[GGA-PBE] monoclinic TiSiO4 (titanium orthosilicate) [C2], biaxially strained by +0.5% in the (001) plane: energy difference ΔE with respect to the unstrained lattice = 0.428 meV per atom, average of the two in-plane principal stresses (tension taken as positive) = 0.769 GPa
[GGA-PBE] zinc blende tantalum monocarbide: cell volume per atom = 14 Å³ per atom; vs experiment: TaC (Fm-3m): volume 11.04 Å³/atom (diffraction)